First-principles data

Pb2OsH6 (Fm-3m); r2SCAN+rVV10; calculated minimum direct band gap: 1.66 eV
Nd3CaON3 (P4/mmm); DFT-PBEsol; PBEsol band gap excluding f states (at the Hubbard-I valence): 0.0 eV
ZnLaGeO (P4/nmm); anisotropic Eliashberg theory in PBEsol; superconducting critical temperature Tc (anisotropic Migdal–Eliashberg): 1.9 K
KFeSe2 (C2/c); r2SCAN+rVV10; magnetic moment per atom: 0.00 μB/atom
Ni2ScLuB8 (Amm2); DFT (r2SCAN); formation energy: -0.59 eV per atom
SnNa2P2 (Cmc21); r2SCAN+rVV10; calculated Kane energy EP of the lowest direct interband transition: 0.00 eV; calculated absorption onset offset E_onset − Eg: 0.42 eV
gamma-CdO2H2; hybrid DFT (HSE06); calculated energy band gap: 3.45 eV [measured: CdO2H2 (P-3m1): band gap 4.45 eV (nanostructure, 40 nm, optical absorption)]
LiCuF2 (R-3m); r2SCAN+rVV10; formation energy: -2.24 eV per atom